Mo4S3SeTe4 (P3m1), -1.6% biaxial strain in the (0001) plane
functional: r2SCAN+rVV10
ΔE vs. the undeformed cell: 7.582 meV atom⁻¹
average in-plane stress (tensile positive): -3.565 GPa

ScTiAg8 (P4/m)
functional: DFT (PBEsol)
E_form: -0.13 eV atom⁻¹

K2CaGeO4 (I-4)
functional: DFT (PBEsol)
E_form: -2.10 eV atom⁻¹

CaO (Cmcm)
functional: r2SCAN meta-GGA
static dielectric constant κ: 11.0
experimental value: CaO (Fm-3m): static permittivity 11.6

AuAlS2 (R-3m)
functional: MS-PBEl
E_form: -0.71 eV atom⁻¹

BAl3P2Sb2 (Cm)
functional: BEEF-vdW
D(E) averaged from about 0.2 eV below to about 0.2 eV above EF: 0.076 states/eV per atom

Sb3GaP4 (Pm)
functional: SevenNet-0 (machine-learned potential)
V/N: 27.9 A^3/atom

Ga2AlNP2 (I-4m2), -3.6% biaxial strain in the (001) plane
functional: r2SCAN meta-GGA
ε⊥ (normal to the (001) plane): 3.447 %

TaNbO2Br4I2 (Cm)
functional: rVV10
remark: without LO-TO splitting
maximum zone-center phonon frequency (no LO-TO splitting): 425 1/cm

MgCd4S2Se3 (R3m)
functional: r2SCAN meta-GGA
remark: without LO-TO splitting
maximum zone-center phonon frequency (no LO-TO splitting): 322 1/cm

BaMg2O3 (Immm), +1.6% biaxial strain in the (100) plane, other dimensions held
functional: PBE0
calculated direct band gap: 5.497 eV

MgVSn (P4/nmm), at 4 GPa
functional: SCAN
V/N: 18.4 A^3/atom

Be2Zn5S5Te2 (R3m)
functional: r2SCAN meta-GGA
harmonic mean of the directional hole effective masses: 0.326 m0

TeO2 (C2), +3% biaxial strain in the (100) plane, other dimensions held
functional: DFT-LDA
calculated direct band gap: 3.074 eV
experimental value: unstrained TeO2 (alpha-TeO2 (paratellurite), P41212): smallest direct gap 3.79 eV (powder, diffuse reflectance spectroscopy)

NiAg4 (I4/m)
functional: HSE06 hybrid DFT
D(E) averaged from about 0.4 eV below to about 0.4 eV above EF: 0.317 states/eV per atom
highest Gamma-point phonon wavenumber of the calculated cell: 175.4 1/cm

NBrCl (P-1)
functional: HSE06+D3
longest Cl–X distance (X = first-shell neighbor): 2.372 Å